{"compound": "IrRu", "space_group": "Pmmn, No. 59", "method": "BEEF-vdW", "DOS within ~0.2 eV of E_F [states/eV per atom]": 0.978}
{"compound": "C₆Nb₂Ta₃V", "space_group": "P3m1, No. 156", "method": "MACE-MPA-0 (machine-learned potential)", "heat of formation [eV per atom]": -0.6}
{"compound": "Ca₂LuS₃", "space_group": "P-3m1, No. 164", "method": "DFT-PBEsol", "V/N [Å³/atom]": 21}
{"compound": "Ir₂MgSn₂", "space_group": "P-3m1, No. 164", "system": "-0.75% biaxial strain in the (11-20) plane", "method": "PET-OMat-S (machine-learned potential)", "ΔE vs. the undeformed cell [meV per atom]": 1.535, "average of the two in-plane principal stresses (tension taken as positive) [GPa]": -1.682}
{"compound": "K₂Li₂SeTe", "space_group": "Pmc2₁, No. 26", "method": "DFT-r2SCAN", "m_e* [m0]": 0.28}
{"compound": "CsI₆LaRb₂", "space_group": "R3, No. 146", "method": "rev-vdW-DF2", "V/N [Å³/atom]": 55}
{"compound": "GeMg₂O₈SnZn₂", "space_group": "C2/m, No. 12", "method": "rigid-ion Morse (force field)", "V/N [Å³/atom]": 11}
{"compound": "gamma′-AlNi₃", "system": "-0.8% biaxial strain in the (001) plane", "method": "DFT-HSE06", "V/N [Å³/atom]": 11}
{"compound": "AgLaLu₄S₈", "space_group": "R3m, No. 160", "method": "DFT-PBEsol", "V/N [Å³/atom]": 25}
{"compound": "Co₄Si₄TiZr₃", "space_group": "I4mm, No. 107", "method": "SCAN", "remark": "doubtful: it includes the strain energy of another functional's geometry", "heat of formation [eV per atom]": -0.8}
{"compound": "Na2PbI4", "space_group": "Cmmm", "system": "+2.4% biaxial strain in the (001) plane", "method": "DFT (LDA)", "calculated E_gap [eV]": 2.7}
{"compound": "Ag₂Bi₂O₂SSe", "space_group": "P4mm, No. 99", "method": "DFT-r2SCAN", "directional harmonic mean hole mass ⟨1/m_h*⟩⁻¹ [m0]": 0.468}
{"compound": "GeIn", "space_group": "P4/mmm, No. 123", "method": "TPSS", "DOS within ~0.2 eV of E_F [states/eV per atom]": 0.496, "Fermi-surface average of v_F [10⁵ m/s]": 12.01}
{"compound": "Al₇CdLa₂", "space_group": "P4mm, No. 99", "method": "DFT-PBEsol", "heat of formation [eV per atom]": -0.3}
{"compound": "InGaN2", "space_group": "R-3m", "system": "+1.6% biaxial strain in the (10-10) plane", "method": "N12", "calculated E_gap [eV]": 0.7, "experiment": "In0.5Ga0.5N (alloy, wurtzite, P63mc): band gap = 1.75 eV (film, 295 K, optical absorption)"}
{"compound": "BaBi₂Sr₂", "space_group": "P-3m1, No. 164", "method": "mTASK", "m_e* [m0]": 0.41}
{"compound": "GaKS₃", "space_group": "Cmc2₁, No. 36", "method": "PET-OMAD-S (machine-learned potential)", "lowest ω_opt(Γ) (< 0 if imaginary) [cm⁻¹]": -25.28}
{"compound": "GaIr₂Sc₃", "space_group": "P4/mmm, No. 123", "method": "PET-OMAD-S (machine-learned potential)", "compression modulus [GPa]": 125}
{"compound": "CaRh2B2", "space_group": "Fddd", "method": "DFT-PBEsol", "bulk resistivity at room temperature [μΩ cm]": 40}
{"compound": "ordered Si₀.₅Ge₀.₁₂₅Sn₀.₃₇₅", "space_group": "Cmm2, No. 35", "system": "+4.5% biaxial strain in the (001) plane", "method": "DFT-HSE06", "remark": "doubtful", "calculated minimum vertical band gap [eV]": 0.248}
{"compound": "ordered Sc₀.₅Al₀.₅N", "space_group": "P4/nmm, No. 129", "method": "DFT-HSE06", "calculated minimum vertical band gap [eV]": 1.292}
{"compound": "NbW₂", "space_group": "Cmcm, No. 63", "system": "-1.2% biaxial strain in the (100) plane", "method": "DFT-HSE06", "calculated E_gap [eV]": 0.0}
{"compound": "MnRh2In", "space_group": "R-3m", "method": "DFT-r2SCAN", "V/N [Å³/atom]": 15}
{"compound": "LaSc₂Zn", "space_group": "P4/mmm, No. 123", "method": "DFT-PBEsol", "compression modulus [GPa]": 49}